Task: estimate the PBEsol result for LaMoO4 in C2/c.
Answer: a-axis lattice constant 7.086 Å, b lattice parameter 11.43 Å, lattice constant c 5.108 Å, ρ_calc 6.197 g cm⁻³, average nearest-neighbor distance 1.960 Å and β (conventional cell) 129.3 deg

Task: estimate the r2SCAN result for La3AlO in Pm-3m.
Answer: a-axis lattice constant 5.035 Å, ρ_calc 5.981 g cm⁻³ and average nearest-neighbor distance 2.726 Å
Experiment gives it a = 5.032 Å (X-ray powder diffraction).

Task: estimate the HSE06 result for BaPtH2 in R-3m.
Answer: a-axis lattice constant 4.686 Å, lattice constant c 12.26 Å, ρ_calc 7.148 g cm⁻³ and average nearest-neighbor distance 1.920 Å

Task: estimate the r2SCAN result for Cs2Pt3Te4 in Fmmm.
Answer: a-axis lattice constant 7.035 Å, b lattice parameter 12.19 Å, lattice constant c 14.57 Å, ρ_calc 7.234 g cm⁻³ and average nearest-neighbor distance 2.941 Å

Q: What does r2SCAN give for Al2BPAs2 in P3m1 (pressure: 9 GPa)?
A: The a-axis lattice constant is 3.634 Å, the lattice constant c is 9.202 Å, the ρ_calc is 3.876 g cm⁻³, the average nearest-neighbor distance is 2.196 Å, the min. P–1NN distance is 2.172 Å and the longest center-to-vertex distance in the P coordination polyhedron is 2.302 Å.

Task: estimate the r2SCAN result for GaAlP2 in R3m (-0.75% biaxial strain in the (0001) plane).
Answer: a-axis lattice constant 3.833 Å, lattice constant c 18.98 Å, ρ_calc 3.272 g cm⁻³, average nearest-neighbor distance 2.353 Å, min. Ga–1NN distance 2.354 Å and longest center-to-vertex distance in the Ga coordination polyhedron 2.364 Å

Task: estimate the r2SCAN+rVV10 result for Pb3SnS4 in Amm2 (-0.8% (001) biaxial strain).
Answer: a-axis lattice constant 8.338 Å, b lattice parameter 4.080 Å, lattice constant c 11.75 Å, ρ_calc 7.218 g cm⁻³, average nearest-neighbor distance 2.665 Å and min. Pb–1NN distance 2.674 Å

Q: What does HSE06+D3 give for HP1-SiS2 in P21/c (+2.4% uniaxial strain along [010])?
A: The a-axis lattice constant is 6.295 Å, the b lattice parameter is 8.084 Å, the lattice constant c is 5.823 Å, the ρ_calc is 2.118 g cm⁻³, the average nearest-neighbor distance is 2.123 Å and the min. Si–1NN distance is 2.121 Å.
Experiment gives unstrained SiS2 (orthorhombic, Ibam) a density of 2.04 g/cm³.